Crystal & Symmetry & Theory & ΔH$_{f}$ [eV atom⁻¹] & experimental value \\
\hline
potassium pentavanadate & P31m, no. 157 & r2SCANh & -2.55 & - \\
Ge$_{2}$AsTe$_{6}$ & C2/c, no. 15 & r2SCAN+rVV10 & 0.06 & - \\
GdMn3V4O12 & Im-3 & r2SCAN & -2.62 & - \\
FeCuSr$_{2}$O$_{3}$S & P4/nmm, no. 129 & r2SCAN & -2.11 & - \\
TlCr2Te4 & R-3m & r2SCAN+rVV10 & -0.40 & - \\
CaGeSe$_{2}$ & P4/mmm, no. 123 & r2SCAN+rVV10 & -1.22 & - \\
ilmenite-type VCuO$_{3}$ & R-3, no. 148 & r2SCANh & -1.90 & - \\
CuPt-ordered GaAlAs2 & R3m & r2SCAN & -0.54 & - \\
ZrMn$_{6}$Ga$_{2}$Sn$_{4}$ intermetallic & P6/mmm, no. 191 & r2SCAN & -0.16 & - \\
copper platinum selenide (CuPt$_{2}$Se$_{4}$) & Fd-3m, no. 227 & r2SCAN+rVV10 & -0.34 & - \\
ScSe2 & C2/m & r2SCAN & -1.58 & - \\
BeCu$_{2}$GeSe$_{4}$ & I-42m, no. 121 & HSE06 & -0.48 & - \\
B2 PtSc & - & r2SCAN & -1.31 & formation enthalpy -209.6 kJ/mol \\
1T-TiS2 & P-3m1 & r2SCAN+rVV10 & -1.52 & formation enthalpy -407 kJ/mol (powder, thermochemical tables of Kubaschewski et al.) \\
Hf$_{5}$In intermetallic & Cmmm, no. 65 & r2SCAN & -0.10 & - \\
Ni3(PO4)2 & Cmce & r2SCAN+U & -1.97 & - \\
zirconium rhodium oxide (Zr$_{3}$RhO) & Cmcm, no. 63 & r2SCAN & -1.55 & - \\
hafnium zinc oxide (Hf$_{3}$ZnO) & Cmcm, no. 63 & r2SCAN & -1.23 & - \\
silver copper indium selenide (AgCuIn$_{2}$Se$_{4}$) & I-4, no. 82 & r2SCAN+rVV10 & -0.51 & - \\
Ra2ZrS4 & I4/mmm & r2SCAN+rVV10 & -2.21 & - \\
pentasodium aluminate & Pbca, no. 61 & r2SCAN0 & -1.99 & - \\
strontium cobalt ruthenium oxide (SrCoRuO$_{5}$) & C2/c, no. 15 & r2SCAN+U & -1.66 & - \\
Ti2NbBi & P4/mmm & r2SCAN+rVV10 & -0.19 & - \\
strontium lanthanum telluride (Sr$_{4}$LaTe$_{5}$) & I4/m, no. 87 & r2SCAN+rVV10 & -1.97 & - \\
rhodium sesquioxide & R-3c, no. 167 & HSE06 & -0.88 & Rh2O3 (phase not stated): formation enthalpy -91.5 kcal/mol (298 K) \\
Sr3P2O2S6 & P-3 & HSE06 & -1.73 & - \\
IrSbSe$_{4}$ & P2$_{1}$/c, no. 14 & r2SCAN+rVV10 & -0.24 & - \\
copper vanadium telluride & P-43m, no. 215 & HSE06 & -0.35 & - \\
Ga$_{2}$Mg$_{2}$Se$_{2}$S$_{3}$ & P1, no. 1 & r2SCAN & -1.12 & - \\
bismuth titanium oxide (BiTi$_{8}$O$_{7}$) & Cmmm, no. 65 & r2SCAN & -2.46 & - \\
Fe$_{2}$BaOS$_{2}$ & Pmmn, no. 59 & r2SCAN & -1.50 & - \\
barium cobalt aluminum fluoride (Ba$_{2}$Co$_{2}$AlF$_{11}$) & P3$_{2}$, no. 145 & r2SCAN+U & -3.44 & - \\